First-principles data

1. BaSrSn2Se4 (P2/m): DFT-r2SCAN (remark: doubtful) hole conductivity effective mass (directional harmonic mean) 0.335 m_e
2. Pt2CoAl3 (P4/mmm): DFT-HSE06 electronic density of states near the Fermi level (within about 0.2 eV) 0.224 states/eV per atom, shear modulus (VRH average) 84.11 GPa, Hill-averaged Young's modulus 221.7 GPa, elastic stiffness constant C11 354.0 GPa, elastic stiffness constant C12 94.63 GPa, elastic stiffness constant C13 163.8 GPa
3. SrZnOTe (P6_3mc): r²SCAN+D3(BJ)-ATM ΔE_f -1.84 eV/atom
4. Ru2GeGa (P4/mmm): DFT-PBEsol bulk modulus B_0 231 GPa
5. TiRu (Pnma): DFT-HSE06 ΔE_f -0.56 eV/atom; vs expt.: TiRu (Pm-3m): formation enthalpy = -154 kJ/mol, or -0.7981 eV/atom (calorimetry)
6. wolframite-type MgWO4 (P2/c), +2% biaxial strain in the (001) plane: PET-OMAD-S (machine-learned potential) atomic volume 11.3 Å³ per atom; vs expt.: unstrained MgWO4 (P2/c): volume = 11.00 Å³/atom (diffraction)
7. RaCd2Sb2 (P-3m1), pressure: 2 GPa: DFT-PBEsol atomic volume 31.2 Å³ per atom
8. LaLuScMg3 (I4/mmm): MACE-MPA-0 (machine-learned potential) elastic stiffness constant C44 37.10 GPa, ν (Hill average) 0.274, speed of sound (longitudinal, polycrystalline) 3.947 km/s, transverse acoustic velocity v_T in polycrystalline form 2.203 km/s, Θ_D (elastic) 244.4 K
9. Na2LiSb (P6_3/mmc): HSEsol calculated bandgap 1.27 eV
10. scandium monoselenide (ScSe) (P6_3/mmc): vdW-DF-cx electronic density of states near the Fermi level (within about 0.2 eV) 0.464 states/eV per atom
11. YTaB4 (P6/mmm), on the lattice of YVB4: DFT-r2SCAN mean nearest-neighbor separation 2.022 Å, avg. NN distance at the Ta site (12 neighbors) 2.401 Å
12. NiInBi (P6_3mc): DFT-PBEsol atomic volume 21.7 Å³ per atom
13. Cu2Zn3 (R-3m), on the lattice of Pd2Zn3: DFT-HSE06 electronic density of states near the Fermi level (within about 0.2 eV) 0.205 states/eV per atom
14. Pb3Sn2SeTe4 (I4mm), at 3 GPa: DFT-r2SCAN atomic volume 30.9 Å³ per atom
15. Ga3Al2N2P3 (R3m): HSE12s calculated bandgap 0.00 eV
16. In2SnF4 (I4/mmm): rVV10 (remark: without LO-TO splitting) highest optical phonon frequency at Γ 317 cm⁻¹
17. zinc hexafluorostannate (ZnSnF6) (R-3): MACE-MPA-0 (machine-learned potential) (remark: without LO-TO splitting) highest optical phonon frequency at Γ 583 cm⁻¹
18. Ga2TeSe (P-6m2): HSE06+D3 lowest optical phonon frequency at Γ (imaginary shown as negative) 13.37 cm⁻¹
19. La2C2N4ClF (Pm): DFT-PBEsol atomic volume 14.9 Å³ per atom
20. NiPtF6 (R-3), (10-10) in-plane biaxial strain of -1.5%: SevenNet-0 (machine-learned potential) (remark: without LO-TO splitting) highest optical phonon frequency at Γ 581 cm⁻¹
21. RbBrF2 (R-3m), (0001) in-plane biaxial strain of -0.75%: SevenNet-l3i5 (machine-learned potential) (remark: doubtful: it relaxed to a cell whose proportions differ from the given one's by over 8%) lowest optical phonon frequency at Γ (imaginary shown as negative) 56.54 cm⁻¹
22. HfZrTi2Si2 (Cm): r²SCAN+SOC atomic volume 17.3 Å³ per atom
23. ScIn2AlN4 (C2/m): PET-OMat-S (machine-learned potential) atomic volume 11.5 Å³ per atom
24. Ca2WSe5 (C2): DFT (LDA) (remark: doubtful: it includes the strain energy of another functional's geometry) ΔE_f -0.91 eV/atom
25. BiInS3 (Cmc2_1): HSE06+D3(BJ) (remark: without LO-TO splitting) highest optical phonon frequency at Γ 351 cm⁻¹
26. monoclinic HfO2 (P21/c), +3.38% shear strain between [001] and [010]: DFT-r2SCAN (remark: without LO-TO splitting) highest optical phonon frequency at Γ 774 cm⁻¹; vs expt.: unstrained HfO2 (P21/c): highest zone-centre phonon = 773 cm⁻¹ (Raman scattering)
27. In2Bi2Se5 (P-3m1): rVV10 ΔE_f -0.41 eV/atom
28. HfZrSe2Te2 (C2/m), -0.8% biaxial strain in the (100) plane: r²SCAN+rVV10 calculated bandgap 0.00 eV
29. OsGa3 (P4_2/mnm): DFT-PBEsol (remark: without LO-TO splitting) highest optical phonon frequency at Γ 307 cm⁻¹
30. HgZnSTe (I2_12_12_1), +1.5% [001] uniaxial strain, lateral dimensions fixed: DFT-PBEsol energy relative to the unstrained structure 1.307 meV/atom, uniaxial stress (tension positive) 1.057 GPa
31. Rh5Sn (R32): DFT-HSE06 electronic density of states near the Fermi level (within about 0.2 eV) 1.075 states/eV per atom
32. HfPtSSe3 (P3m1): r²SCAN+D3(BJ) calculated bandgap 0.54 eV